Calculations on BaAlO(BO3) [Pnma] with r2SCAN yield a volume per atom of 11.9 Å3/atom.
Calculations on SnAgF6 [P-1] with r2SCAN yield a volume per atom of 14.5 Å3/atom. As measured, it has a volume of 14.73 Å³/atom (diffraction).
Calculations on TlFeMoF6 [I-4m2] with r²SCAN+U yield a calculated bandgap energy of 3.16 eV.
With r2SCAN, we obtain for NbCrGdN4 [Amm2] a total magnetic moment per atom of 0.73 μB/atom.
Calculations on Ag3SbS4 [I-42m] with r2SCAN yield a density ρ of 4.91 g cm⁻³, a decomposition energy (negative if stable) of 14 meV per atom and a cohesive energy per atom of 3.05 eV/atom.
Calculations on Cr5CsTe6Se2 [C2/m] with PBE yield a volume per atom of 26.5 Å3/atom.
With r2SCAN, we obtain for perovskite RuPbO3 [Pnma] a volume per atom of 12.4 Å3/atom.
With HSE06, we obtain for LaAc3Fe4O12 [P42/nmc] a calculated bandgap energy of 3.70 eV.
Calculations on Sm3CSb [Pm-3m] with PBEsol yield a PBEsol E_g of the non-f bands at the Hubbard-I valence of 0.0 eV.
With r²SCAN+U, we obtain for LiNiFeO3 [C2/m] a volume per atom of 8.9 Å3/atom.
Calculations on Ca2CsCl5 [Cmcm] with r²SCAN+rVV10 yield a ΔE_f of -2.60 eV/atom.
Calculations on CsRb2Bi [Fm-3m] with HSE06 yield a calculated bandgap energy of 0.76 eV.